Computed values

Q: What does DD-RSH-CAM give for NbNO2F6 (C2/m, monoclinic)?
A: The calculated bandgap is 10.17 eV.

Task: estimate the PBEsol result for the Co-Pt-Ni compound CoPt3Ni12 (P4/mmm, tetragonal).
Answer: calculated bandgap 0.00 eV

Q: What does PBEsol+DMFT give for the cesium iron phosphide CsFe2P2 (I4/mmm, tetragonal)?
A: The calculated bandgap is 0.00 eV.

Q: What does HSE06 give for Ca5MgTe5S (Cm, monoclinic) (+1.5% biaxial strain in the (100) plane, other dimensions held)?
A: The calculated bandgap is 2.45 eV.

Task: estimate the r2SCANh result for the sodium copper vanadium sulfide NaCu2VS4 (P-42m, tetragonal) (+2.4% uniaxial strain along [110]).
Answer: calculated bandgap 1.79 eV

Measurements on unstrained Ge2SSe (alloy, Pnma) find a band gap of 1.38 eV (polarised absorption and photoreflectance).
Task: estimate the GW (G₀W₀@PBE) result for Ge2SSe (Pmn21, orthorhombic) (+0.8% biaxial strain in the (010) plane).
Answer: calculated bandgap 1.44 eV

Task: estimate the LDA result for the Ru-Rh-Al compound Ru2RhAl3 (P4/mmm, tetragonal).
Answer: calculated bandgap 0.00 eV

Task: estimate the HSE06+D3(BJ) result for NbPt3S3Se5 (P3m1) (+0.75% uniaxial strain along [0001]).
Answer: calculated bandgap 0.00 eV